Computed values

Measurements on unstrained Ti6BSi2 (P-62m) find a = 6.803, c = 3.337 Å (polycrystal, 295 K, X-ray diffraction). When Ti6BSi2 in P-62m (biaxially strained by -0.8% in the (0001) plane) is calculated with PBEsol, the lattice parameter along the a axis is 6.673 Å, the unit-cell parameter c is 3.301 Å, the theoretical density is 4.620 g/cc, the mean nearest-neighbour distance is 2.472 Å, the minimum first-shell distance around B is 2.294 Å and the longest B–neighbour distance in the first coordination sphere is 2.294 Å.

We ran rSCAN on Ca2RhO4 in Cmce and found that its DOS within ~0.4 eV of EF is 0.386 states/eV per atom, its spin polarization near the Fermi level is -59.54 % and its maximum local spin moment is 0.628 μB.

When Fe3Co10Pt in P3m1 (biaxially strained by +1% in the (0001) plane) is calculated with PBEsol, the DOS within ~0.4 eV of EF is 1.185 states/eV per atom, the spin polarization near the Fermi level is -43.43 %, the maximum local spin moment is 2.430 μB, the E_strain is 3.034 meV per atom and the average in-plane stress (tensile positive) is 4.305 GPa.

When Na2TaNbO6 in P4/m (biaxially strained by +2% in the (001) plane) is calculated with PBE (remark: doubtful), the electron effective mass is 0.42 m_e.

We ran PBEsol on Pt3Zn3Ga2 in Pmm2 and found that its theoretical density is 13.17 g/cc, its mean nearest-neighbour distance is 2.635 Å, its lattice parameter along the a axis is 4.132 Å, its unit-cell parameter b is 5.618 Å, its unit-cell parameter c is 5.002 Å and its mean distance between the Ga site and its first-shell neighbors is 2.736 Å.

When an ultrathin sheet of NiSnO2Cl2 (εxx = +1.5%, other strain components zero, x ∥ shortest lattice vector) is calculated with revPBE, the magnetic moment per atom is 0.33 μB/atom.

Experimentally, NiB (Cmcm) has a volume of 8.02 Å³/atom (diffraction). We ran LDA on NiB in Cmcm and found that its volume per atom is 7.6 Å³ per atom.

We ran PBEsol on Zr3NbC4 in R-3m (biaxially strained by +1% in the (0001) plane) and found that its volume per atom is 12.4 Å³ per atom.

When Ta3Nb3V2N8 in P3m1 is calculated with PBE, the DOS within ~0.4 eV of EF is 0.132 states/eV per atom.

We ran PET-OMAD-S (machine-learned potential) on In4AlBP6 in P3m1 and found that its lowest zone-centre optic mode frequency (negative when imaginary) is 35.69 cm-1.

When GdCo4Sn4Ge2 in Fmm2 is calculated with PBE+U, the lattice parameter along the a axis is 9.058 Å, the unit-cell parameter b is 9.084 Å and the unit-cell parameter c is 9.593 Å.

We ran PBEsol on SnSi4C5 in Cm (-1% uniaxial strain along [010]) and found that its hole conductivity effective mass (directional harmonic mean) is 0.612 m_e, its E_strain is 1.475 meV per atom and its stress along the uniaxial loading direction (positive for tension) is -4.133 GPa.

We ran PW91 on Pd2PtCo3O6 in C2/m and found that its calculated Eg is 0.00 eV.

We ran PET-OMat-S (machine-learned potential) on SrCaMg4 in P63mc (-3% biaxial strain in the (0001) plane) and found that its volume per atom is 28.4 Å³ per atom.

When InAu3O2 in Pmma is calculated with PBE, the shear modulus (VRH average) is 4.76 GPa and the VRH-averaged elastic modulus E is 13.86 GPa.

We ran r²SCAN0 on HfZrO4 in P-4m2 and found that its calculated Eg^dir is 7.138 eV.

We ran PBE on PdNiSi in F-43m and found that its DOS within ~0.2 eV of EF is 0.611 states/eV per atom and its average electron speed at the Fermi level is 6.639 10⁵ m/s.

When CdSnO2 in P4mm is calculated with PBE (remark: doubtful: it includes the strain energy of another functional's geometry), the enthalpy of formation is -0.96 eV atom⁻¹.

We ran r2SCAN on TiSiC2 in P6_3mc and found that its enthalpy of formation is -0.26 eV atom⁻¹.

We ran PBE+D3(BJ) on WMoSe3Te in P3m1 (biaxially strained by -3.6% in the (0001) plane) (remark: doubtful) and found that its hole conductivity effective mass (directional harmonic mean) is 3.240 m_e.

We ran WC on Ag2Cu2Al3 in I4mm and found that its DOS within ~0.2 eV of EF is 0.201 states/eV per atom.

Experiment gives BiOCl (P4/nmm) a volume of 18.52 Å³/atom (diffraction). When tetragonal BiOCl is calculated with PET-MAD-S 1.6+D3(BJ) (machine-learned potential), the volume per atom is 18.5 Å³ per atom.

We ran rev-vdW-DF2 on Si4C3Ge in P3m1 and found that its lattice parameter along the a axis is 3.046 Å, its unit-cell parameter c is 13.32 Å, its theoretical density is 3.429 g/cc and its mean nearest-neighbour distance is 1.956 Å.

We ran LDA on Co3CuTe4 in P2/m and found that its DOS within ~0.2 eV of EF is 0.844 states/eV per atom and its maximum local spin moment is 0.000 μB.